At the MACE-MPA-0+D3(BJ) (machine-learned potential) level, rock-salt YN (space group Fm-3m) (-1% biaxial strain in the (111) plane) shows a volume per atom of 14.3 A^3/atom. When unstrained YN (Fm-3m) is measured, the volume is 14.50 Å³/atom (diffraction).
At the DFT-PBEsol level, HfTa2SiC4 (space group P3m1) shows a volume per atom of 13.3 A^3/atom.
At the DFT-PBEsol level, NiPbH6 (space group R-3m) shows a volume per atom of 8.7 A^3/atom.
At the rVV10 level, Al<sub>2</sub>B<sub>5</sub>N<sub>8</sub>Sc (space group #156) shows a volume per atom of 11.1 A^3/atom.
According to DFT (LDA), In4Bi (space group P-3m1) has a volume per atom of 26.5 A^3/atom.
According to MACE-MPA-0 (machine-learned potential), yttrium tribromide (space group #176) (remark: doubtful: it relaxed to a cell whose proportions differ from the given one's by over 8%) has a volume per atom of 34.5 A^3/atom.
At the DFT-HSE06 level, Hg<sub>3</sub>Ir<sub>2</sub>Sc<sub>3</sub> (space group #189) shows a volume per atom of 19.4 A^3/atom.
According to DFT-r2SCAN, Pt2PdNi3 (space group P3m1) has a volume per atom of 13.3 A^3/atom.
At the OFR2 level, HgPbSe (space group P3m1) shows a volume per atom of 29.1 A^3/atom.
According to rVV10, C<sub>28</sub>H<sub>12</sub>F<sub>4</sub>N<sub>4</sub>O<sub>2</sub>S<sub>2</sub> (space group #2) has a volume per atom of 10.9 A^3/atom. In experiments on C28H12F4N4O2S2 (P-1), the volume is 11.58 Å³/atom (298 K, diffraction).
At the DFT-r2SCAN level, Sr<sub>3</sub>Zn (space group #123) (+3% biaxial strain in the (001) plane) shows a volume per atom of 43.2 A^3/atom.
According to vdW-DF2, trinickel tetrasulfide (space group #166) has a volume per atom of 17.4 A^3/atom. In the lab, Ni3S4 (Fd-3m) shows a volume of 15.10 Å³/atom (diffraction).
At the r2SCAN+D3(BJ) level, Ga2SSeTe (space group Pm) shows a volume per atom of 24.6 A^3/atom.
At the SCAN level, As<sub>4</sub>B<sub>2</sub>GaIn (space group #8) (at 10 GPa) shows a volume per atom of 17.2 A^3/atom.
At the r2SCAN+D3(BJ) level, α-KrF2 (space group I4/mmm) shows a volume per atom of 17.9 A^3/atom.
At the r2SCAN+SOC level, CGe<sub>3</sub>Si<sub>2</sub> (space group #156) shows a volume per atom of 18.1 A^3/atom.